DFT results

| Crystal | Space group | System | Functional | Remark | Result | observed |
|---|---|---|---|---|---|---|
| tetragonal MgSe (magnesium selenide) | P4$_{2}$/mnm, #136 | +1.6% biaxial strain in the (100) plane, other dimensions held | G0W0+BSE | - | RI at 589 nm (incl. excitons) 2.194 | unstrained MgSe (rock salt, Fm-3m): refractive index = 2.44 (at 589 nm) |
| tetragonal ordered Cd$_{0.2}$Hg$_{0.4}$Zn$_{0.4}$Se | I-4m2, #119 | +2% biaxial strain in the (001) plane | PET-OMat-S (machine-learned potential) | - | strain energy E$_{s}$ 3.314 meV per atom; mean in-plane stress σ$_{∥}$ (positive = tensile) 0.934 GPa | - |
| rhombohedral In$_{5}$Al$_{2}$P$_{4}$As$_{3}$ | R3m, #160 | +0.8% biaxial strain in the (0001) plane | mTASK | - | calculated energy gap 1.7 eV | - |
| orthorhombic In$_{4}$GaP$_{4}$Bi | Imm2, #44 | - | PET-OMat-S (machine-learned potential) | - | lowest zone-centre optic mode frequency (negative when imaginary) 29.99 cm⁻¹ | - |
| Ir5Al3 | Cmmm | - | vdW-DF-cx | - | N(E) within ~0.2 eV of E$_{F}$ 0.766 states/eV per atom | - |
| Ag2ZnSiSe4 | I-42m | on the lattice of Ag2ZnSiS4 | r²SCAN+D3(BJ)-ATM | without LO-TO splitting | top zone-centre optical mode 487 cm⁻¹ | - |
| BaPtGe3 | Fmm2 | - | DFT-PBEsol | - | volume 21 Å^3/atom | BaPtGe3 (I4mm): volume = 21.31 Å³/atom (293 K, diffraction) |
| InGa | P4/mmm | on the lattice of InSn | DFT-HSE06 | - | calculated energy gap 0.0 eV | - |
| cubic ScTaAl$_{4}$ | F-43m, #216 | - | DFT (LDA) | - | N(E) within ~0.2 eV of E$_{F}$ 0.281 states/eV per atom | - |
| tetragonal Ag$_{2}$PtPd | P4/mmm, #123 | - | MACE-MPA-0 (machine-learned potential) | without LO-TO splitting | top zone-centre optical mode 161 cm⁻¹ | - |
| trigonal Mg$_{2}$SeCl$_{2}$ | P-3m1, #164 | - | r²SCAN+D3(BJ) | - | CBM effective mass 0.45 m_0 | - |
| WRh2Ni | I4/mmm | - | DFT-PBEsol | without LO-TO splitting | top zone-centre optical mode 235 cm⁻¹ | - |